DFT results

PW91 run on MnZnS2 in Cm, +0.75% biaxial strain in the (010) plane finished: calculated band gap = 1.30 eV
rVV10 run on PbSi3C3Sn in P3m1, +3% shear strain between [1-100] and [0001] finished: average DOS within approximately ±0.2 eV of the Fermi level = 0.208 states/eV per atom, energy relative to the unstrained structure = -0.692 meV/atom, shearing stress = -0.310 GPa
DFT (r2SCAN) run on Ag2BiO3 in Pc finished: electron effective mass = 1.81 m_e
DFT (LDA) run on cubic lanthanum aluminate in Pm-3m, uniaxial [111] strain of -3% finished: energy relative to the unstrained structure = 12.88 meV/atom, uniaxial stress σ (positive in tension) = -13.06 GPa
DFT (r2SCAN) run on CdO6Sn2Zn in R3, uniaxial [11-20] strain of -0.5% finished: a = 5.415 Å, lattice constant c = 14.49 Å, mass per unit volume = 6.949 g/cm^3, nearest-neighbor distance averaged over all atoms = 2.063 Å, minimum distance from Sn to its nearest neighbors = 2.034 Å, longest center-to-vertex distance in the Sn coordination polyhedron = 2.137 Å
PBE0 run on Al2GaIn5Se8 in C2 finished: calculated band gap = 1.03 eV
DFT-PBEsol run on ScGa5Al2O12 in R3 finished: heat of formation = -2.44 eV/atom
DFT-PBE run on WC-type niobium nitride in P-6m2, (0001) plane strained biaxially by -0.8% finished: lowest Γ-point phonon frequency excluding acoustic modes (imaginary reported as negative) = 515.1 1/cm
LDA (VWN) run on CoIr2RuSi8 in P2/m, under an applied pressure of 2.5 GPa finished: calculated band gap = 0.00 eV
GW (G₀W₀@PBE) run on wurtzite CdSe in P63mc finished: calculated band gap = 1.15 eV; vs experimental value: band gap = 1.7 eV (bulk)
SCAN run on FeGa2Pt in P4/mmm (remark: doubtful) finished: average DOS within approximately ±0.2 eV of the Fermi level = 0.233 states/eV per atom
DFT-PBE run on SnHfSi2O8 in Pmmm finished: lowest Γ-point phonon frequency excluding acoustic modes (imaginary reported as negative) = -257.9 1/cm, direction-averaged optical dielectric constant = 4.287
DFT (LDA) run on AlAsFeMn in P2_1 (remark: doubtful: it includes the strain energy of another functional's geometry) finished: heat of formation = -0.27 eV/atom
MACE-MPA-0 (machine-learned potential) run on As3HgNaO6 in R3 finished: atomic volume = 19.0 A^3/atom
SevenNet-l3i5 (machine-learned potential) run on AlV2Zn in P4/mmm finished: elastic tensor component C44 = 90.33 GPa, Poisson's ratio (Hill) = 0.390, speed of sound (longitudinal, polycrystalline) = 6.153 km/s, aggregate shear-wave velocity V_S = 2.617 km/s, θ_D^el = 364.3 K
DFT (r2SCAN) run on HfPd in Cmcm finished: atomic volume = 18.4 A^3/atom
optB88-vdW run on Co3Pd in C2/m (remark: doubtful: it includes the strain energy of another functional's geometry) finished: heat of formation = 0.09 eV/atom
HSE06@PBE run on Ga8S2Se3Te3 in P3m1 finished: calculated min. direct gap = 0.714 eV
DFT-PBE run on WS3 (tungsten trisulfide) in P6/mmm finished: atomic volume = 28.0 A^3/atom
r²SCAN+D3(BJ) run on MoS2Se2W in P-6m2, (0001) plane strained biaxially by -0.5% (remark: without LO-TO splitting) finished: ω_max(Γ) = 466 1/cm
DFT-PBE run on rutile germanium dioxide in P4_2/mnm, +1.6% biaxial strain parallel to (001), zero out-of-plane strain finished: calculated band gap = 1.73 eV; vs experimental value: unstrained GeO2 (rutile, P42/mnm): band gap = 4.6 eV (single crystal, spectroscopic ellipsometry)
rVV10 run on MgO2Sn in P4/nmm finished: atomic volume = 17.7 A^3/atom
RPBE run on CdTiO2Se in P4/mmm (remark: without LO-TO splitting) finished: ω_max(Γ) = 395 1/cm
DFT-PBE run on B4Fe4La in P4_2/n finished: atomic volume = 10.7 A^3/atom